We ran PET-OMAD-S (machine-learned potential) on ScHfAuZn [P4mm] and found that its average volume per atom is 18 Å^3/atom. When Mo₂Si [I4/mmm] is calculated with r2SCAN-L, the average volume per atom is 15 Å^3/atom. When MgPb₃SnS₅ [R3m] (-1.2% uniaxial deformation along [0001]) is calculated with DFT (r2SCAN), the average volume per atom is 24 Å^3/atom. We ran DFT (LDA) on MnPt₃Ga₂ [P3̄m1] (remark: not the ground state) and found that its average volume per atom is 14 Å^3/atom. When FrAgCuPo2 [I-4m2] is calculated with OFR2, the average volume per atom is 32 Å^3/atom. We ran PET-OMat-S (machine-learned potential) on Li3VO4 [I-42m] and found that its average volume per atom is 11 Å^3/atom. In the lab, Li3VO4 (Pmn21) shows a volume of 10.65 Å³/atom (diffraction). We ran hybrid DFT (HSE06) on Ag₂ZnSnTe₄ [I4̄] ((001) in-plane biaxial strain of +2.25%) and found that its average volume per atom is 33 Å^3/atom. When HfNi₂Ga [Immm] is calculated with BEEF-vdW, the average volume per atom is 14 Å^3/atom. In the lab, HfNi2Ga (Fm-3m) shows a volume of 13.81 Å³/atom (diffraction). We ran PET-OMat-S (machine-learned potential) on V₂NiSi₂ [P4/mbm] and found that its average volume per atom is 13 Å^3/atom. We ran DFT (r2SCAN) on W₂MoGeC₄ [P3m1] ((112̄0) in-plane biaxial strain of +0.5%) and found that its average volume per atom is 13 Å^3/atom. When SrIrRhSe₆ [P312] is calculated with DFT-PBEsol, the average volume per atom is 23 Å^3/atom. We ran optPBE-vdW on Mg₂PbI₆ [C2/m] and found that its average volume per atom is 39 Å^3/atom. We ran DFT (r2SCAN) on NaScCdCl6 [P3] and found that its average volume per atom is 22 Å^3/atom. We ran DFT (r2SCAN) on CoMn [Pm3̄m] and found that its average volume per atom is 11 Å^3/atom. When In₃GaAs₃Sb [Pmm2] is calculated with DFT (r2SCAN), the average volume per atom is 29 Å^3/atom. When Be3CdZn2Te6 [P3m1] is calculated with PET-OMat-S (machine-learned potential), the average volume per atom is 27 Å^3/atom. When Pb₂CdI₆ [P3̄1m] (under an applied pressure of 6 GPa) is calculated with HSE06+D3, the average volume per atom is 33 Å^3/atom. When CsRbNa₂Zr₂O₆ [Amm2] is calculated with PBE0-1/3+SOC, the average volume per atom is 17 Å^3/atom. We ran r2SCAN+D3(BJ) on YRhPtZn [F4̄3m] and found that its average volume per atom is 17 Å^3/atom. When Ba3ZrAl2O9 [P-3m1] is calculated with MS-B86bl, the average volume per atom is 13 Å^3/atom. When TaAl [Cmmm] is calculated with DFT (LDA), the average volume per atom is 16 Å^3/atom. We ran LAK on zinc-blende aluminium nitride and found that its average volume per atom is 10 Å^3/atom. Experiment gives AlN (P63mc) a volume of 10.43 Å³/atom (diffraction). When zinc-blende magnesium selenide [F4̄3m] ((111) in-plane biaxial strain of +2.25%) is calculated with hybrid DFT (HSE06), the average volume per atom is 27 Å^3/atom. When La4Sc [R-3m] is calculated with PET-MAD-S 1.6 (machine-learned potential), the average volume per atom is 34 Å^3/atom. When NaLiSn2Br6 [R3] is calculated with DFT (r2SCAN), the average volume per atom is 32 Å^3/atom. When ZnCd₃Sb₈ [P1] is calculated with DFT (r2SCAN), the average volume per atom is 35 Å^3/atom. When Sr2InSi [Amm2] is calculated with MS2, the average volume per atom is 32 Å^3/atom. When magnesium metavanadate [C2/m] (under an applied pressure of 4 GPa) is calculated with TM, the average volume per atom is 11 Å^3/atom. As measured, MgV2O6 (C2/m) at ambient pressure has a volume of 11.28 Å³/atom (diffraction). We ran DFT (r2SCAN) on Nb4AlSiN2 [P-6m2] and found that its average volume per atom is 14 Å^3/atom. We ran DFT (r2SCAN) on Ca₃Al₄Zn₂ [P6̄2m] and found that its average volume per atom is 22 Å^3/atom. We ran GFN1-xTB (tight binding) on InGa₃PAs₃ [Amm2] and found that its average volume per atom is 24 Å^3/atom. We ran HISS on NbMo₄Pt₂Ru [P4̄m2] and found that its average volume per atom is 15 Å^3/atom.